Computed values

- cubic LaFeO₃, at p = 2 GPa: SCAN (remark: doubtful) mean atomic volume 12 Å^3/atom; vs experiment: LaFeO3 (Pnma) at ambient pressure: volume 12.14 Å³/atom (275 K, diffraction)
- trigonal ordered Mg₀.₅Cd₀.₅Te (space group No. 156): PBEsol mean atomic volume 34 Å^3/atom
- monoclinic CrGa₄ (space group No. 12), biaxially strained by -2% in the (001) plane: PET-OMat-S (machine-learned potential) (remark: doubtful: it relaxed to a cell whose proportions differ from the given one's by over 8%) mean atomic volume 15 Å^3/atom
- InGa3O6 (space group Cm), at 3 GPa: LDA mean atomic volume 11 Å^3/atom
- hexagonal TaMoS₂Se₂ (space group No. 187): PBE+D3(BJ) mean atomic volume 19 Å^3/atom
- wurtzite BAs: PBE mean atomic volume 14 Å^3/atom; vs experiment: BAs (F-43m): volume 13.63 Å³/atom (diffraction)
- tetragonal ordered Si₀.₅Ge₀.₂₅Sn₀.₂₅ (space group No. 115), biaxially strained by +2% in the (001) plane: MS2 mean atomic volume 25 Å^3/atom
- Sn2Ge3Te5 (space group C2/m): PBEsol mean atomic volume 28 Å^3/atom
- tetragonal Hf₃VO₈ (space group No. 115), at p = 6 GPa: PBEsol mean atomic volume 10 Å^3/atom
- hexagonal InBN₂ (space group No. 189): rev-vdW-DF2 mean atomic volume 12 Å^3/atom
- 4H-SiC (space group P63mc), -1% biaxial strain in the (11-20) plane: MACE-MPA-0 (machine-learned potential) mean atomic volume 10 Å^3/atom; vs experiment: unstrained SiC (51-layer polytype, R3m): volume 10.34 Å³/atom (diffraction)
- orthorhombic Rh₃Cu₄Al₅ (space group No. 35): PET-OMat-S (machine-learned potential) mean atomic volume 14 Å^3/atom
- Nb4AlC3 (space group P63/mmc): MACE-MPA-0 (machine-learned potential) mean atomic volume 13 Å^3/atom
- tetragonal ordered Hf₀.₅Zr₀.₅Se₂ (space group No. 115): PBEsol mean atomic volume 23 Å^3/atom
- cubic ZnMn₂Se₄ (space group No. 227), biaxially strained by -1% in the (001) plane: CHGNet 0.3.0 (machine-learned potential) mean atomic volume 22 Å^3/atom
- TaNb3P4 (space group C2), +1.5% uniaxial strain along [100]: PBEsol mean atomic volume 16 Å^3/atom